- CaBe2As2 [P-3m1, no. 164]: GW (G₀W₀@r2SCAN) calculated smallest direct gap 2.554 eV
- BeCuGaS3 [Cm, no. 8], constrained to the BeCuGaSe3 lattice: revPBE0+SOC calculated smallest direct gap 2.646 eV
- double perovskite K2LiAlH6, biaxial ε∥ = +0.8%, (001) plane: DFT-HSE06 calculated smallest direct gap 3.965 eV
- K2TiH6 [P-62m, no. 189], constrained to the K2HfH6 lattice: DFT-PBEsol calculated smallest direct gap 2.829 eV
- delafossite ScCuO2 [R-3m], -2.4% uniaxial strain along [0001]: AK13 calculated smallest direct gap 2.722 eV; vs observed: unstrained ScCuO2 (3-layer polytype, R-3m): optical gap = 3.88 eV (powder, UV-vis absorption spectra)
- HfTi2PtS8 [C2/m, no. 12]: DFT-HSE06 calculated smallest direct gap 1.080 eV, hole mass (harmonic mean over directions) 0.469 m_e
- γ-magnesium orthogermanate, [001] axis strained uniaxially by +3%: QSGW calculated smallest direct gap 7.312 eV; vs observed: Mg2GeO4 (spinel, Fd-3m): optical gap = 5.1 eV (film, spectroscopic ellipsometry)
- CsLaSe2 [P-3m1]: DFT-HSE06 calculated smallest direct gap 3.353 eV
- SnSiO4 [Cmmm], +4.5% shear strain between [001] and [010]: DFT-PBEsol calculated smallest direct gap 2.050 eV
- GeSi3 [Pmmn]: SCAN0 calculated smallest direct gap 2.079 eV
- ordered Cd0.25Zn0.75O [P-4m2, no. 115], [001] axis strained uniaxially by -1%: r2SCANh calculated smallest direct gap 1.510 eV; vs observed: Cd0.25Zn0.75O (alloy, P63mc): band gap = 2.46 eV (film, near-band-edge luminescence)
- Li6YLuAs4 [C2/m, no. 12]: DFT-PBEsol (remark: doubtful: the gap is so narrow that the bands may be crossed or inverted) calculated smallest direct gap 0.030 eV
- ordered Ga0.5Al0.5N [R3m, no. 160], [11-20] axis strained uniaxially by -1%: DFT-HSE06 calculated smallest direct gap 4.001 eV
- CsBaN3O6 [R3, no. 146]: DFT-HSE06 calculated smallest direct gap 4.502 eV, shear modulus (Hill average) 4.41 GPa, Young's modulus (Hill average) 11.99 GPa, elastic constant C11 19.11 GPa, elastic constant C12 11.54 GPa, elastic constant C13 11.97 GPa
- Ag2ZnTiTe4 [I-4, no. 82]: DFT-PBEsol calculated smallest direct gap 0.863 eV
- CaHfGeO5 [C2/c, no. 15], biaxial ε∥ = +2%, (001) plane: RS-DDH+SOC calculated smallest direct gap 6.451 eV
- rhombohedral perovskite potassium niobate, biaxial ε∥ = +2.4%, (11-20) plane: DFT-PBEsol calculated smallest direct gap 3.023 eV
- H2AlI5 [P1, no. 1]: HSE06+D3 calculated smallest direct gap 4.650 eV
- Sr2AlO3H [I4mm, no. 107], at 12 gigapascals: DFT (LDA) calculated smallest direct gap 4.439 eV
- CuHg2GaS4 [I-4]: DFT-PBEsol (remark: doubtful: the gap is so narrow that the bands may be crossed or inverted) calculated smallest direct gap 0.085 eV
- Cu4TiS4 [I-42m, no. 121]: DFT-PBEsol calculated smallest direct gap 1.713 eV
- CsNaZnS2 [C2/c, no. 15]: DFT (LDA) calculated smallest direct gap 2.241 eV
- pyrite-type SiN2, biaxially strained by +2.4% in the (001) plane, cell otherwise fixed: PBE0 calculated smallest direct gap 7.863 eV
- Li3ReO4 [I-42m, no. 121], at 10 gigapascals: HSEsol+SOC calculated smallest direct gap 1.650 eV
- Sn2ClF5 [I4mm, no. 107], constrained to the Pb2ClF5 lattice: GW (G₀W₀@r2SCAN) calculated smallest direct gap 6.178 eV
- GaAl2As3 [C222, no. 21], constrained to the GaAl2P3 lattice: B3PW91 calculated smallest direct gap 2.352 eV
- AgCd2InS4 [I-42m, no. 121], biaxial ε∥ = -1.5%, (001) plane: DD-r2SCANH calculated smallest direct gap 2.172 eV
- Cs2TeN2 [R-3m, no. 166]: DD-RSH-CAM calculated smallest direct gap 3.329 eV
- ordered Si0.5Ge0.5 [Pmma, no. 51], at 3 gigapascals: PBEsol+SOC calculated smallest direct gap 0.392 eV
- ordered In0.4Ga0.6P0.6As0.4 [R3m, no. 160]: DFT-HSE06 calculated smallest direct gap 0.974 eV
- Mg3CdO4 [R-3m], on the lattice of Mg3ZnO4: WC calculated smallest direct gap 2.896 eV
- ordered In0.4Al0.6As0.8Sb0.2 [Cm, no. 8], constrained to the In2Al3P4Sb lattice: GW (G₀W₀@HSE06) calculated smallest direct gap 2.262 eV